formula, space group, case, method, volume per atom [Å3/atom], lab value
BaFCl, "F-43m, #216", P = 4 GPa, DFT-LDA, 23.7, BaFCl (P4/nmm) at ambient pressure: volume = 23.56 Å³/atom (diffraction)
CdSiN2, "R3m, #160", under biaxial strain of -0.5% in the (0001) plane, GGA-PBEsol, 12.0, -
FeNiBAs, "Pm, #6", P = 6 GPa, PET-OMat-S (machine-learned potential), 10.9, -
silicon, "P6_3/mmc, #194", -, r²SCAN, 13.8, "Si (Fd-3m): volume = 20.02 Å³/atom (298 K, diffraction)"
LaLiH2F2, "R3m, #160", -, SevenNet-l3i5+D3(BJ) (machine-learned potential), 12.4, -
calcium manganese oxide CaMn2O3, "Cmmm, #65", -, GGA-PBE, 12.4, -
intermetallic Ag2CoSn, "P4/nmm, #129", -, DFT-LDA, 15.7, -
LaIn3, Pm-3m, -, PET-OMAD-S (machine-learned potential), 26.0, -
Sc2InN3, P4/mmm, +4.5% uniaxial strain along [001], GGA-PBEsol, 11.9, -
intermetallic AuIn3, "Immm, #71", -, MACE-MPA-0 (machine-learned potential), 25.3, -
intermetallic AgCu11Al4, "P-4m2, #115", P = 6 GPa, EAM (force field), 12.8, -
lanthanum lutetium oxide, "P3m1, #156", under biaxial strain of +1% in the (0001) plane, PET-OMat-S (machine-learned potential), 14.8, -
rocksalt gallium telluride, "Fm-3m, #225", -, PET-MAD-S 1.6 (machine-learned potential), 25.2, GaTe (C2/m): volume = 29.94 Å³/atom (diffraction)
titanium cadmium phosphide Ti2CdP2, "P4mm, #99", P = 10 GPa, GGA-PBE, 19.1, -
cubic zirconia, -, P = 8 GPa, DFT-LDA, 10.3, ZrO2 (Fm-3m) at ambient pressure: volume = 10.99 Å³/atom (diffraction)
orthorhombic ZnGeN2, Pna21, +4.5% biaxial strain in the (001) plane, GGA-PBEsol, 12.1, unstrained ZnGeN2 (Pna21): volume = 11.40 Å³/atom (diffraction)
MoReS3Se, "P3m1, #156", -, PBE+D3(BJ), 17.5, -
Ga2TeSe, "P-3m1, #164", uniaxial [0001] strain of -2.4%, MACE-MPA-0+D3(BJ) (machine-learned potential), 26.6, -
intermetallic CoCu2Al3, "Fmm2, #42", -, SevenNet-l3i5 (machine-learned potential), 13.4, -
1T-tantalum diselenide, "P-3m1, #164", under biaxial strain of -4.5% in the (0001) plane, PBE+D3(BJ), 19.6, unstrained TaSe2 (P63/mmc): volume = 21.67 Å³/atom (diffraction)
AuTlSeTe, P3m1, at 2 GPa, GGA-PBE, 31.1, -
Ge2ZrTiO6, "R3m, #160", -, GGA-PBE, 13.6, -
intermetallic SmAuGa3, "I-4m2, #119", -, MACE-MPA-0 (machine-learned potential), 19.8, -
B4 magnesium oxide, -, -, GGA-PBEsol, 11.8, MgO (Fm-3m): volume = 9.34 Å³/atom (diffraction)
intermetallic LaGa6, "Pm-3m, #221", -, MACE-MPA-0 (machine-learned potential), 29.5, -
intermetallic Nb3MoRu4, "Pmmm, #47", P = 20 GPa, GGA-PBEsol, 14.2, -
CoPtPd2Si4, Pm, +1% uniaxial strain along [010], PET-OMat-S (machine-learned potential), 14.3, -
LiFeOF2, C2/c, -, PBE+U, 11.3, -
stannous fluoride, "P4_2/mnm, #136", -, PET-OMAD-S (machine-learned potential), 18.9, SnF2 (P212121): volume = 18.11 Å³/atom (diffraction)
intermetallic Ir3CuAl12, "Pmm2, #25", P = 10 GPa, GGA-PBE, 14.6, -
LiErTa, P63/mmc, -, PET-OMat-S (machine-learned potential), 20.4, -
Ge5C3, "Amm2, #38", P = 15 GPa, LAK, 13.4, -